| Compound | Space group | System | Functional | Remark | Result | observed |
|---|---|---|---|---|---|---|
| B2 RuAl | Pm-3m | +2% biaxial strain in the (111) plane | rev-vdW-DF2 | - | lowest optical phonon at the zone centre (negative if imaginary) 274.3 cm⁻¹ | - |
| ZnLiAl | P4mm | - | DFT-LDA | - | volume 16.0 Å³ per atom | - |
| NaI | Fm-3m | +2.4% biaxial strain in the (110) plane, other dimensions held | GW (G0W0 from LDA) | - | calculated band gap 5.50 eV | unstrained NaI (Fm-3m): band gap = 5.9 eV (300 K, Tl-activated scintillator) |
| WC-type CrC | P-6m2 | -3% biaxial strain in the (0001) plane | MACE-MPA-0 (machine-learned potential) | without LO-TO splitting | highest zone-center phonon frequency 454 cm⁻¹ | - |
| cubic PtZrGe | F-43m | pressure: 4 GPa | GGA-PBE | - | volume 19.5 Å³ per atom | PtZrGe (Pnma) at ambient pressure: volume = 16.91 Å³/atom (295 K, diffraction) |
| monoclinic BiSbTe3 | Cm | pressure: 3 GPa | PBE+D3(BJ) | - | longest distance from Sb to its first shell of neighbours 3.208 Å; change in volume -7.210 % | - |
| rhombohedral Ga2In2P3As | R3m | - | HSE | - | calculated band gap 1.03 eV | - |
| germanium(II) telluride (GeTe) | - | freestanding sheet | GGA-PBEsol | - | ionization potential 4.10 eV | - |
| RuPtCu2Al8 | C2 | - | GGA-PBE | - | lattice constant a 7.941 Å; lattice constant b 6.044 Å; lattice constant c 7.900 Å; density 5.702 g/cm³; mean distance to the nearest neighbour 2.558 Å; β of the conventional cell 101.0 ° | - |
| monoclinic ReV2NbZr2 | C2/m | +3% biaxial (010) strain at constant perpendicular cell length | GGA-PBE | - | density of states within about 0.2 eV of the Fermi level 1.236 states/eV per atom; energy relative to the unstrained cell 36.63 meV/atom; mean in-plane stress, positive in tension 9.993 GPa | - |
| tetragonal TaRuBa2O6 | P4/mmm | - | MACE-MPA-0 (machine-learned potential) | - | shear modulus (Hill average) 71.40 GPa; Young's modulus (Hill average) 185.8 GPa; elastic constant C11 269.4 GPa; elastic constant C12 107.8 GPa; elastic constant C13 116.0 GPa; elastic constant C33 198.7 GPa | - |
| hexagonal TiLa4CAs4 | P-6m2 | - | PET-OMat-S (machine-learned potential) | - | volume 32.4 Å³ per atom | - |